Computed values

According to hybrid DFT (HSE06), Sr2BaONF (Pnma, #62) (nonmagnetic calculation) has a formation enthalpy of -2.10 eV per atom.
At the DFT (r2SCAN) level, Zr4HfC4 (I4/m, #87) shows a formation enthalpy of -0.94 eV per atom.
According to r²SCAN+U, MoCr2O6 (Pbcn, #60) has a formation enthalpy of -2.15 eV per atom.
At the DFT (r2SCAN) level, Zr6Sn16TaMoO48 (P-31m) shows a formation enthalpy of -2.29 eV per atom.
According to r²SCAN+rVV10, VAg3S4 (P-43n, #218) has a formation enthalpy of -0.41 eV per atom.
At the DFT (r2SCAN) level, AuBa4KS4 (I4/mmm, #139) shows a formation enthalpy of -1.97 eV per atom.
According to DFT (r2SCAN), TlSr4O5 (I4/m) has a formation enthalpy of -2.51 eV per atom.
At the DFT (r2SCAN) level, Y4SrSi3O13 (P-6, #174) shows a formation enthalpy of -3.56 eV per atom.
At the DFT (r2SCAN) level, Ti3CH2 (R3m, #160) shows a formation enthalpy of -0.64 eV per atom.
According to DFT (PBEsol), Zr5Bi2O13 (P21/c, #14) has a formation enthalpy of -2.92 eV per atom.
According to hybrid DFT (HSE06), Ta7Y3O22 (P312, #149) has a formation enthalpy of -3.18 eV per atom.
According to r²SCAN+rVV10, RbTlIn2Te4 (P4/mcc) has a formation enthalpy of -0.68 eV per atom.
According to DFT (PBEsol), TiSiSe (P4/nmm) has a formation enthalpy of -0.96 eV per atom.
According to r²SCAN+rVV10, RhCd31Te24Se8 (Cmm2, #35) has a formation enthalpy of -0.53 eV per atom.
At the DFT (r2SCAN) level, AlY6Ge2S14 (P3, #143) shows a formation enthalpy of -1.79 eV per atom.
According to DFT (r2SCAN), antifluorite lithium sulfide has a formation enthalpy of -1.51 eV per atom. In the lab, it shows a formation enthalpy of -441.4 kJ/mol (298 K).
According to hybrid DFT (HSE06), orthorhombic calcium stannate has a formation enthalpy of -2.30 eV per atom.
At the DFT (r2SCAN) level, HgFe4Mn (P4/nmm, #129) shows a formation enthalpy of 0.07 eV per atom.
According to DFT (r2SCAN), Nb3Ca2Ge4 (Pnma, #62) has a formation enthalpy of -0.56 eV per atom.
At the r²SCAN+rVV10 level, Sr5Ti4NbN10 (P4/n) shows a formation enthalpy of -1.60 eV per atom.
At the r²SCAN+rVV10 level, zinc titanium nitride (Cm, #8) shows a formation enthalpy of -1.07 eV per atom.
According to DFT (r2SCAN), nickel ditelluride (Pnnm, #58) has a formation enthalpy of -0.16 eV per atom. Experimentally, NiTe2 (P-3m1) has a formation enthalpy of -21 kcal/mol (298 K).
At the r²SCAN+rVV10 level, Na2AgAs (Cmcm) shows a formation enthalpy of -0.46 eV per atom.
At the DFT (r2SCAN) level, Ti15InTl2O12Te6 (Amm2, #38) shows a formation enthalpy of -2.05 eV per atom.